Computed values

compound & symmetry & system & method & remark & result & experiment \\
\hline
ScHSSe & Cmc2$_{1}$ & +2% biaxial strain in the (010) plane & r2SCAN+D3(BJ) & - & electron effective mass 1.04 m_e & - \\
Pt3PdNi4 & P4mm & - & HSE & - & magnetic moment 0.65 μB/atom & - \\
CuMoO4 & Cmcm & +2.4% uniaxial strain along [100], other dimensions held & GGA-PBEsol & - & largest spin moment on one atom 0.608 μB; energy relative to the unstrained cell 4.067 meV/atom; uniaxial stress, positive in tension 4.694 GPa & - \\
Hf5ZrO3 & R3 & - & GGA-PBEsol & - & volume 15.2 Å³/atom & - \\
Hg$_{2}$Au$_{2}$Ca$_{3}$Sb$_{4}$ & P$\bar{3}$m1 & - & TPSS & doubtful: it includes the strain energy of another functional's geometry & formation energy -0.57 eV/atom & - \\
PuGa2 & P6/mmm & - & r²SCAN & - & magnetic moment 1.87 μB/atom & - \\
WSi & P2$_{1}$3 & +3% uniaxial strain along [111] & TPSS & - & density of states within about 0.2 eV of the Fermi level 0.597 states/eV per atom & - \\
PtCaS$_{3}$ & P6$_{3}$/mmc & - & r²SCAN & - & density 5.022 g/cm³; mean distance to the nearest neighbour 2.544 Å; lattice constant a 6.347 Å; lattice constant c 6.281 Å; mean distance from the S site to its 2 nearest neighbours 2.387 Å & - \\
PtV$_{5}$Nb$_{3}$ & Imm2 & - & GGA-PBEsol & - & volume 14.7 Å³/atom & - \\
C15 ZrCo2 & Fd-3m & +1% biaxial strain in the (001) plane & LDA & - & density of states within about 0.2 eV of the Fermi level 1.284 states/eV per atom & - \\
YNiSb & F-43m & +1.6% biaxial strain in the (001) plane & GW (G0W0 from PBE) & - & computed smallest direct gap 1.532 eV & - \\
C$_{12}$H$_{12}$I$_{4}$CuN$_{2}$ & P$\bar{1}$ & - & rVV10 & doubtful: a missing or small moment may come from starting with too little spin, or none & density of states within about 0.4 eV of the Fermi level 0.119 states/eV per atom & - \\
S & P2$_{1}$/c & at 8 GPa & B1WC & - & computed smallest direct gap 2.895 eV & - \\
NaNCO & R3m & at 12 GPa & GGA-PBEsol & - & volume 10.9 Å³/atom & NaNCO (R3m) at ambient pressure: volume = 13.93 Å³/atom (diffraction) \\
PbGe$_{3}$S$_{2}$Te$_{2}$ & R$\bar{3}$m & - & SCAN+rVV10 & doubtful: it includes the strain energy of another functional's geometry & formation energy -0.21 eV/atom & - \\
Mg$_{4}$K$_{2}$Cs$_{2}$Sb$_{3}$As & I4mm & - & SCAN & - & formation energy -0.68 eV/atom & - \\